Simulation summary

HgZnPI (Pmm2), (001)-plane biaxial strain: -1% by HSE06@PBE => calculated lowest direct bandgap 2.076 eV
HfO2 (P-3m1) by GW (G0W0@PBE) => calculated lowest direct bandgap 6.613 eV [experiment: HfO2 (phase not stated): smallest direct gap 5.9 eV]
KScZr2O6 (Pmm2) by PBEsol => calculated lowest direct bandgap 3.850 eV
Ruddlesden-Popper Sr2SnO4 (I4/mmm) by LDA (VWN) => calculated lowest direct bandgap 3.112 eV [experiment: Sr2SnO4 (Cmce): optical gap 4.6 eV (roughly, at an unstated temperature, by optical absorption)]
CsF (P63/mmc) by B3PW91 => calculated lowest direct bandgap 7.104 eV
AlGaAs2 (Pm) by HSE06 => calculated lowest direct bandgap 1.809 eV
Al2AsSb (P3m1), (0001)-plane biaxial strain: -2% by HSE06@PBE => calculated lowest direct bandgap 1.060 eV
Hf2SnSiO8 (I-4m2), +1.2% uniaxial deformation along [110] by PBEsol => calculated lowest direct bandgap 3.245 eV
Hf3ZrO8 (P-4m2) by GW (G0W0@PBEsol) => calculated lowest direct bandgap 6.235 eV
Sr2YSbO6 (Fm-3m) by GLLB-SC => calculated lowest direct bandgap 6.925 eV
GeSi2O6 (C2), ε = +1.5% along [001], all other strain components zero by HSE06@PBE => calculated lowest direct bandgap 6.642 eV
Hf3SiO8 (C2/m) by optB88-vdW => calculated lowest direct bandgap 2.713 eV
In3P2As (P3m1) by PBEsol => calculated lowest direct bandgap 0.187 eV
LiZnNbO4 (P4122) by PBEsol => calculated lowest direct bandgap 3.004 eV
InGa2P3 (I-4m2) by HSE06 => calculated lowest direct bandgap 2.157 eV
LaLuAl2O6 (I-42m) by PBE => calculated lowest direct bandgap 3.806 eV
Cs2CdZnO3 (Pc) by HSE06@PBE => calculated lowest direct bandgap 2.603 eV
2H-Si by GW (G0W0@PBE) => calculated lowest direct bandgap 1.601 eV [experiment: Si (Fd-3m): smallest direct gap 3.4 eV (298 K, at Γ)]
Si3GeP4SeO (P1) by PBEsol => calculated lowest direct bandgap 1.090 eV
Hg3Zn5Se8 (Pm), (001)-plane biaxial strain: +2% by PBE (remark: doubtful: the gap is so narrow that the bands may be crossed or inverted) => calculated lowest direct bandgap 0.045 eV
AlGa2N3 (Cmc21), +2.4% uniaxial deformation along [010] by HSE06@PBE => calculated lowest direct bandgap 3.858 eV [experiment: AlGa2N3 (alloy, P63mc): band gap 4.09 eV (film, photoluminescence peak)]
Cs2LiVO4 (Cmc21), (001) in-plane biaxial strain of +2%, no out-of-plane cell relaxation by PBEsol => calculated lowest direct bandgap 4.029 eV
KLaTi2O6 (Fm-3m) by HSE06 => calculated lowest direct bandgap 3.273 eV
Zr3Si3N8 (Pm) by PBE => calculated lowest direct bandgap 2.066 eV
Ta2O5 (Cmmm) by PBE => calculated lowest direct bandgap 2.835 eV [experiment: Ta2O5 (Amm2): band gap 4.0 eV (powder, diffuse reflectance)]
C (Fd-3m), +1% biaxial strain in the (001) plane by SCC-DFTB (tight binding) => calculated lowest direct bandgap 6.502 eV [experiment: unstrained C (diamond, Fd-3m): smallest direct gap 7.4 eV (300 K)]
In2AlSb3 (P3m1), ε = +2% along [11-20], all other strain components zero by LAK => calculated lowest direct bandgap 0.251 eV
wurtzite InAs (P63mc) by HSE06 => calculated lowest direct bandgap 0.474 eV [experiment: InAs (wurtzite, P63mc): band gap 0.44 eV (nanostructure, 300 K, polarized photocurrent spectroscopy)]
CsCl-type CsI (Pm-3m), at 3 GPa by GW (G0W0@LDA) => calculated lowest direct bandgap 5.816 eV [experiment: CsI (Pm-3m) at ambient pressure: band gap 6.2 eV]
Rb3Cl2I (P-6m2) by GW (G0W0@PBE) => calculated lowest direct bandgap 5.729 eV
HfZrO4 (Pmmn), (001)-plane biaxial strain: -3% by revTPSS => calculated lowest direct bandgap 4.565 eV
Tl2O, two-dimensional structure by PBEsol+SOC => calculated lowest direct bandgap 0.826 eV